Crystal, Space group, System, Theory, Formation energy [eV/atom], observed
ReOs3, "P63/mmc, no. 194", -, PBEsol, -0.08, -
ReB2-type tungsten diboride, "P63/mmc, no. 194", -, r2SCAN, -0.37, -
LaInSb, "P4/nmm, no. 129", -, PBEsol, -0.79, -
TiNi6Pt4ZnAl8, "I4/mmm, no. 139", -, r2SCAN, -0.77, -
celestite (strontium sulphate), -, -, r2SCAN, -2.42, formation enthalpy = -1453.1 kJ/mol (298 K)
Re4Ru12Si16H, "R3, no. 146", non-spin-polarized, r2SCAN, -0.52, -
Ti2GaGeSbTe, "P-4m2, no. 115", -, r2SCAN, -0.50, -
Ra4Bi3, "I-43d, no. 220", -, r2SCAN+rVV10, -1.03, -
CuHg2PCl2, I41/amd, -, HSE06, -0.47, -
TiWTe4, "P21/m, no. 11", -, r2SCAN+rVV10, -0.42, -
Hf4AgB6Bi, P3m1, -, PBEsol, -0.79, -
trititanium aluminide (Ti3Al), "I4/mmm, no. 139", -, r2SCAN, -0.27, Ti3Al (P63/mmc): formation enthalpy = -0.25 eV/atom
Zr4PdCuGe4P2S2, "I4/mmm, no. 139", -, r2SCAN, -0.86, -
Cs2In6Ge3Te14, P-3m1, -, r2SCAN+rVV10, -0.50, -
BiCuF8, P21/c, -, HSE06+D3, -1.63, -
Cs2CuNbTe4, Fddd, -, r2SCAN+rVV10, -0.82, -
Co5Al3Ge2, R-3m, -, r2SCAN, -0.31, -
Ca3Pd2, "R-3, no. 148", -, r2SCAN, -0.62, -
Zn3Ge5Re4O6N10, "R3m, no. 160", -, r2SCAN, -0.71, -
Cs5Sr2Ta2O8F3, "R-3m, no. 166", -, PBE0, -2.80, -
CsHfTe2, "R-3m, no. 166", -, r2SCAN+rVV10, -1.05, -
Sr2LaPt2, "R-3, no. 148", -, r2SCAN, -0.90, -
Ni4MnRe2As4TeO26, "P-1, no. 2", -, r2SCAN+U+rVV10, -1.49, -
Nb2AuC, "P-3m1, no. 164", -, r2SCAN, -0.45, -
NiRh2Bi6, "P21/c, no. 14", -, r2SCAN, -0.13, -
In4SbAs2P, "P-42m, no. 111", -, r2SCAN, -0.32, -
AgAu5, "R32, no. 155", -, r2SCAN, -0.03, -
Ni3AsTe2, P63/mmc, -, r2SCAN, -0.18, -
alpha-bismuth trioxide, "P21/c, no. 14", -, HSE06, -1.11, "formation enthalpy = -574 kJ/mol (monoclinic, 298 K)"
Hg11MoTe4S8, P1, -, r2SCAN+rVV10, -0.12, -
Ti17S20, "R3m, no. 160", -, r2SCAN, -1.61, -
AgNpO4, "R-3m, no. 166", -, r2SCAN, -1.98, -